We ran PBE on InScZnO4 (R3m) and found that its directional harmonic mean hole mass ⟨1/m_h*⟩⁻¹ is 0.844 m0.

When monoclinic In2AlGaO6 (Cm) is calculated with PBEsol, the electron effective mass is 0.25 m0.

When the (010) surface of CoNiB (Ima2) (7.4 Å film) is calculated with PBEsol, the work function φ is 4.4 eV.

When a phosphorus substitutional on nitrogen in hexagonal ZrN (P6_3/mmc) (with 25% phosphorus) is calculated with r2SCAN, the average DOS within approximately ±0.4 eV of the Fermi level is 0.224 states/eV per atom.

When a (110) slab of B1 AlN (21.5 Å thick layer) is calculated with LAK, the CBM depth below vacuum is 3.0 eV. In experiments on AlN (P63mc), the electron affinity is 1.9 eV.

We ran AM05 on a neutral vacancy on the aluminum sublattice in orthorhombic ordered Sc0.75Al0.25N (Cmmm) (32-atom supercell) (remark: doubtful: the moment doesn't fit the electron count, so bands are partly filled on this k-mesh) and found that its calculated largest spacing between adjacent energy levels near the Fermi level is 0.322 eV and its calculated electronic gap between occupied and empty levels is 0.000 eV.

We ran r2SCAN on MgCdZn2Si2O8 (C2/m) and found that its electron effective mass is 0.33 m0.

When triclinic Al3InGa2As6 (P1) is calculated with PET-OMat-S+D3(BJ) (machine-learned potential), the mixing enthalpy with respect to Cc In2GaAs3 and Cc Al2GaAs3 is 4.751 meV atom⁻¹.

We ran PBEsol on orthorhombic Cs6Cl5Br (Cmmm) and found that its unit cell dimension a is 8.192 Å, its lattice constant b is 24.58 Å and its lattice constant c is 4.095 Å.

We ran PBE on tetragonal Fe5Rh2Pd3 (P4/mmm) and found that its magnetic moment is 1.7 Bohr magnetons per atom.

When monoclinic TaWMo2S8 (Cm) is calculated with r²SCAN+D3(BJ), the average layer spacing d_avg is 6.048 Å.

We ran LDA on a two-dimensional structure of Bi3SbTe6 and found that its CBM depth below vacuum is 4.8 eV.

We ran PBEsol on LiMnPO4 (I-4) and found that its maximum local spin moment is 3.957 Bohr magnetons. As measured, LiMnPO4 (Pnma) has an ordered moment of 4.29 μB (for Mn).

We ran SevenNet-l3i5 (machine-learned potential) on ScGaO3 (R-3) and found that its cell volume per atom is 11 Å³/atom.

When HfGeO4 (I41/a) is calculated with HSE06@PBE, the calculated minimum vertical band gap is 6.272 eV.

When trigonal LiAgI2O6 (P3) is calculated with MACE-MPA-0 (machine-learned potential), the cell volume per atom is 16 Å³/atom.